Simulation summary

Crystal, Space group, Case, experimental value, Method, Remark, Theoretical minimum direct band gap [eV]
Li3S4Sb, #215, +1% biaxial strain in the (001) plane, -, HISS, -, 2.949
BeCaP2Sr, #36, -, -, r2SCAN+D3(BJ), -, 1.370
Al4S3Se, #8, -, -, LDA, -, 1.045
cubic perovskite BaO3Zr, -, -, "smallest direct gap = 5.3 eV (cubic perovskite, Γ-Γ)", HSE06, -, 4.921
MgTe, #216, +1.6% uniaxial strain along [001], unstrained MgTe (F-43m): band gap = 3.67 eV (2 K), HSE06, -, 3.213
O9Se4, #148, -1% biaxial strain in the (0001) plane, -, HSE06+D3(BJ), -, 3.460
Ge3S5Se, Cm, +1% biaxial strain in the (001) plane, -, HSE06, -, 1.011
Cd2S4Si, #121, on the lattice of Hg2SiS4, -, HSE06, -, 3.638
GaAl2As3, I-4m2, -, -, HSE06, -, 2.127
AsInLi, #164, -, -, SCAN+rVV10, doubtful: the cell isn't fully relaxed, 0.182
CsKAuAs, Ama2, on the lattice of RbKAuAs, -, HSEsol+SOC, -, 1.526
BaBi2Mn2, #139, at 2 GPa, -, r²SCAN, -, 0.573
Ca4O5Sr, #87, -, -, DD-r2SCANH, -, 6.658
BrCuO2Sr2, #166, -, -, HSE06, -, 4.159
AlCl2F4Tl, #12, -, -, CAM-B3LYP, -, 6.059
YGaN2, P-4m2, +0.5% uniaxial strain along [100], -, PBEsol, -, 1.731
C2HfZr, #160, -, -, TM, -, 0.313
HgZnSSe, P3m1, +1% biaxial strain in the (0001) plane, -, ωB97X, -, 5.006
Al2As2GaSb, #44, -, -, r²SCAN, -, 1.394
CuKMgS2, #13, at 1.5 GPa, -, HSE06, -, 3.611
Cl2CuK, #122, -1.5% biaxial strain in the (001) plane, -, DD-RSH-CAM, -, 5.383
Ga4MgO10Pb3, #1, -, -, GW (G0W0 from r2SCAN), -, 4.370
CdKLiTe2, #156, -, -, HSE06, -, 1.746
As3Cu2PY2Zn2, #8, -, -, r2SCANh+SOC, -, 0.549
cubic Hf3N4, #220, "+3% uniaxial strain along [110], other dimensions held", "unstrained Hf3N4 (I-43d): band gap = 1.8 eV (at an unstated temperature, by x-ray absorption and emission)", GLLB-SC, -, 2.296
AsCa2MgSb, #36, -, -, B1WC, -, 1.699
Hg2Mg2SSe3, #156, -, -, HISS, -, 1.345
rutile O2Sn, #136, +1.5% biaxial strain in the (100) plane, unstrained O2Sn (P42/mnm): band gap = 3.6 eV (bulk), WC, -, 0.910
Hg2S3Se3Zn4, #156, -2% uniaxial strain along [0001], -, vdW-DF3-opt2, -, 0.381
Al2CdTe4, #111, -, -, B3LYP, -, 2.585
Ba2BiO6Ta, #148, -, "Ba2BiO6Ta (R-3): band gap = 3.2 eV (film, 40 nm, optical absorption)", HSE06, -, 3.641
B2S3, #36, -, -, r²SCAN, -, 2.437